LiHfRhSi in F-43m by PBEsol => VRH Poisson's ratio 0.288, speed of sound (longitudinal, polycrystalline) 5.403 km s⁻¹, transverse wave speed c_T in a polycrystalline solid 2.949 km s⁻¹, θ_D^el 405.3 K
Bi2Pt in Fm-3m by PBEsol => VRH Poisson's ratio 0.367, speed of sound (longitudinal, polycrystalline) 3.208 km s⁻¹, transverse wave speed c_T in a polycrystalline solid 1.469 km s⁻¹, θ_D^el 166.8 K; vs experiment: Bi2Pt (cubic beta phase, Pa-3): Debye temperature 199 K (single crystal, calorimetric, relaxation calorimetry)